First-principles data

Formula & Symmetry & Case & Theory & Cell volume per atom [Å^3/atom] & measured \\
\hline
ScGa$_2$PO$_7$ & Cm & +0.75% [010] uniaxial strain & LDA & 11.5 & - \\
Sr$_2$MgWSe$_6$ & I4/m & - & PBEsol & 24.6 & - \\
h-BN & - & -3% [11$\bar{2}$0] uniaxial strain & rev-vdW-DF2 & 8.7 & unstrained BN (P63/mmc): volume = 9.04 Å³/atom (diffraction) \\
CsCl-type LiPd & - & - & PBEsol & 12.7 & volume = 13.31 Å³/atom (diffraction) \\
kesterite-type Cu$_2$ZnSnS$_4$ & - & (001) biaxial strain, ε = -1.6% & r2SCAN & 19.6 & unstrained Cu2ZnSnS4 (I-4): volume = 20.02 Å³/atom (293 K, diffraction) \\
MnP-type NiSi & Pnma & +1.6% biaxial strain in the (001) plane & PET-OMat-S (machine-learned potential) & 12.3 & unstrained NiSi (Pnma): volume = 12.15 Å³/atom (diffraction) \\
Ga$_2$ScB$_3$N$_6$ & P3m1 & - & PBE & 9.2 & - \\
AlB7N8 & Imm2 & at 8 GPa & PBE+D3(BJ) & 8.2 & - \\